Simulation summary

PBEsol, at 300 K with vibrations predicts that AlZnAg in Pnma has a PBEsol volume at room temperature including vibrational effects of 15.78 A^3/atom. DD-r²SCANH with spin-orbit coupling predicts that Ga2InLuO6 in P31m has a lowest direct band-to-band transition energy minus band gap in DD-r2SCANH of 0.00 eV. DFT (r2SCAN) predicts that GaNaS2 in I4/mcm has a net magnetic moment μ of 0.00 μB/atom. DFT (r2SCAN) gives In3Y5 in I4/mcm a largest atomic magnetic moment of 0.13 Bohr magnetons, a saturation magnetisation μ_0M_s of 0.06 T, an absolute spin polarisation at the Fermi level of 53 % and a min(E_non-FM) − E_FM of 5 meV per magnetic atom. r²SCAN+U gives wolframite-type NiMoO4 in P2/c a largest atomic magnetic moment of 1.69 Bohr magnetons, a saturation magnetisation μ_0M_s of 0.00 T and a min(E_non-FM) − E_FM of -10 meV per magnetic atom. In experiments on NiMoO4 (C2/m), the ordered moment is 1.62 μB (for Ni, 1.5 K, neutron powder diffraction). DFT (PBEsol) predicts that Co4Ca3Si4 in I-43m has a resistivity anisotropy ρ_max/ρ_min of 1.00, a ρ_el-ph (T = 300 K, lowest-resistivity direction) of 71.32 uOhm cm, a resistivity of a square wire of width 8 nm at room temperature of 102.9 uOhm cm, a Drude transport lifetime τ_tr at room temperature of 13.4 fs, a PBEsol plasma energy of 2.26 eV and a resistivity due to phonon scattering at 77 K, calculated with Ziman's formula of 7.51 uOhm cm. r²SCAN+rVV10 predicts that Ru4La3I in P-6m2 has a density of 7.54 g/cm^3, a cohesive energy of 5.53 eV atom⁻¹ and a density of states at the Fermi energy of 0.501 per eV per atom. DFT (r2SCAN) predicts that NiLaBN in P4/nmm has a lowest principal value of ρ_e-ph at room temperature from the r2SCAN functional of 29.42 uOhm cm. r²SCAN+rVV10 predicts that ZnYSi in P-6m2 has an integrated solar absorptance A_sol of an optically flat surface of 53 %, a −ε′/ε″ (633 nm) of 0.00, a 633 nm reflectivity of 50 %, a luminous transmittance in daylight (10 nm film) of 30 % and a reflectance contrast between polarisations at 633 nm of 22 points. r²SCAN+rVV10 predicts that SrCaSn in P4/nmm has a density of 3.83 g/cm^3 and a cohesive energy of 3.31 eV atom⁻¹. r²SCAN+rVV10 predicts that Pb2BO3I in P321 has a formation energy of -1.72 eV atom⁻¹. DFT (r2SCAN) gives ZnPdCa in Pnma a formation energy of -0.64 eV atom⁻¹. PBEsol, quasi-harmonic to first order predicts that Ir3Ac4 in I-43d has a mean linear thermal expansivity at room temperature calculated with the PBEsol functional of 12.5 ×10⁻⁶ K⁻¹, a PBEsol mean coefficient of linear thermal expansion (CLTE) between 300 and 1000 K of 12.7 ×10⁻⁶ K⁻¹, a PBEsol Grüneisen parameter γ at room temperature of 1.80 and a PBEsol thermal pressure coefficient at room temperature of 2.72 MPa/K. r²SCAN+D4 gives AsTeI in P2_1/m an average electron effective mass of 0.32 m0. DFT (r2SCAN) gives AgLaH3 in Pm-3m a largest atomic magnetic moment of 0.24 Bohr magnetons, a saturation magnetisation μ_0M_s of 0.13 T, an absolute spin polarisation at the Fermi level of 23 % and a min(E_non-FM) − E_FM of 29 meV per magnetic atom. r²SCAN+rVV10 gives AgFeS2 in I-42d a volume of 20.4 A^3/atom. In experiments on it, the volume is 20.04 Å³/atom (diffraction).